Formula, Symmetry, Case, Theory, Remark, Result, observed
TbNi2In, Pmma, -, DFT (r2SCAN), -, bulk modulus K 99 GPa, -
HfP2O6F2, P-3m1, -, "the RPA on parting layers (on PBEsol's orbitals, with r²SCAN+rVV10's spacing and relaxation)", -, exfoliation energy in the random phase approximation 9.1 meV/Å^2, -
alpha-CsSO2F, Pnma, (210) surface, r²SCAN+rVV10, -, χ (semilocal DFT) 1.43 eV; semilocal IP 6.35 eV, -
(110)-oriented antiperovskite Sc₃InN surface, -, -, r²SCAN+rVV10, -, surface energy 2.05 J/m^2, -
Pt₃₂N, P4̄3m, spin-restricted, DFT (r2SCAN), -, V/N 15.2 Å3/atom, -
Bi₂FeO₆, P321, -, r²SCAN+rVV10, -, V/N 12.8 Å3/atom, -
CaVSiO5, P21/c, -, hybrid DFT (HSE06), -, maximum atomic magnetic moment μ_max 0.72 Bohr magnetons; magnetic polarization J 0.00 T; E(lowest non-FM order) − E(FM) -1 meV per magnetic atom, -
Ca3Ga3Si2, Cmcm, -, DFT (r2SCAN), -, calculated band gap 0.00 eV, -
(211)-oriented NbMn surface, Pm3̄m, spin-restricted, DFT (r2SCAN), -, surface energy 3.17 J/m^2, -
LaNi₄Al, Cmmm, -, DFT (r2SCAN), -, bulk modulus K 135 GPa, "LaNi4Al (alloy, P6/mmm): bulk modulus = 129.2 GPa (0 K, resonant ultrasound)"
Ba₃B₂N₄, P2₁2₁2₁, -, r²SCAN+rVV10, -, magnetic moment 0.00 μB per atom, -
Rb₄OBr₂, P6̄2m, -, r²SCAN+rVV10, -, magnetic moment 0.00 μB per atom, -
Al₁₆Ti₇NbO₄₀, Fmm2, -, r²SCANh, -, enthalpy of formation -3.29 eV atom⁻¹, -
(101̄0)-oriented La₇Ti₈VSb₈O₄₈ surface, P312, -, DFT (r2SCAN), may be polar, surface energy 1.23 J/m^2, -
CdAl4Sb4S, R3m, -, G0W0 with spin-orbit coupling, -, calculated band gap 1.36 eV, -
La₂AlN₃, C2/c, -, DFT (r2SCAN), -, shear modulus of elasticity 66 GPa; Young's modulus 170 GPa, -
Zr4PdCu3, Pmm2, (001) surface, DFT (r2SCAN), -, surface energy 1.53 J/m^2, -
Ti5Rh, P4/mmm, -, DFT (r2SCAN), -, shear modulus of elasticity 57 GPa; Young's modulus 149 GPa, -
(111)-oriented tetragonal W₅Si₃ surface, -, -, DFT (r2SCAN), -, work function Φ 4.55 eV, -
Zn₈Al₁₅RhO₃₂, R3̄m, -, r²SCANh, -, crystal density 4.85 g/cm³; decomposition energy ΔEd (compound minus competing phases) -2 meV/atom, -
CdSbP, C2, -, r²SCAN+rVV10, -, enthalpy of formation -0.05 eV atom⁻¹, -
ErNbN₂, R3̄m, -, DFT (r2SCAN), -, shear modulus of elasticity 156 GPa; Young's modulus 389 GPa, -
(130)-oriented ordered ZnTe₀.₂Se₀.₈ surface, I4̄, -, r²SCAN+rVV10, -, surface energy 0.67 J/m^2, -
(100)-oriented CdGa₂SnAs₄ surface, I4̄, slab: large, the study of adsorption in BEEF-vdW (on RPBE's structures), -, σ(E_ads) of OH from the BEEF-vdW ensemble 0.23 eV; σ(E_ads) of OOH from the BEEF-vdW ensemble 0.33 eV; Bayesian error estimate σ for the difference in OH and OOH adsorption energies (BEEF-vdW) 0.19 eV, -